Calculated properties

At the LDA level, Al4PAs2Sb (R3m) (+3% uniaxial strain along [0001]) shows an atomic volume of 24 Å³/atom.
At the r2SCAN level, Li2CoSnS4 (I-42m) shows a net magnetization of 0.4 μB per atom.
According to r2SCAN+D3(BJ)-ATM, In3GaAl2N6 (P3m1) has a formation enthalpy of -0.6 eV per atom.
According to rVV10, copper(I) dicyanamide (Cmcm) (+2% biaxial strain in the (010) plane) (remark: doubtful: it relaxed to a cell whose proportions differ from the given one's by over 8%; without LO-TO splitting) has a highest-frequency Γ mode without LO–TO splitting of 2360 cm⁻¹. When unstrained CuC2N3 (Cmcm) is measured, the highest zone-centre phonon is 2294 cm⁻¹ (powder, Raman and infrared spectroscopy).
According to r2SCAN, Nb (Im-3m) has an atomic volume of 18 Å³/atom. As measured, Nb (Im-3m) has a volume of 18.56 Å³/atom (diffraction).
According to PET-OMAD-S+D3(BJ) (machine-learned potential), ordered Zn0.25Cd0.5Hg0.25Se (Pmm2) has a formation enthalpy of -0.4 eV per atom.
According to PBEsol, CaIrAl3 (I4mm) has a lowest optical phonon frequency at Γ (imaginary shown as negative) of 110.2 cm⁻¹, a phonon-induced electrical resistivity parallel to the basal plane at room temperature of 20.84 μΩ cm, an e-ph resistivity at room temperature (I ∥ c) of 27.45 μΩ cm, an e-ph coupling constant of 0.648 and an electron mean free path λ (300 K) of 5.298 nm.
At the r2SCAN level, SnSi3 (R-3m) shows a calculated Eg of 0.3 eV.
According to r2SCAN, Ag2NaInBr4 (P2/m) has a formation enthalpy of -0.9 eV per atom.
According to PBEsol, B3AlP3As (Amm2) has an atomic volume of 14 Å³/atom.
At the PBEsol level, plumbic oxide (I41/amd) (remark: without LO-TO splitting) shows a highest-frequency Γ mode without LO–TO splitting of 605 cm⁻¹. In the lab, PbO2 (P42/mnm) shows a highest zone-centre phonon of 653 cm⁻¹ (Raman).
At the OFR2 level, CsRbLi4Cl6 (C2/m) shows an electron effective mass of 0.45 m0.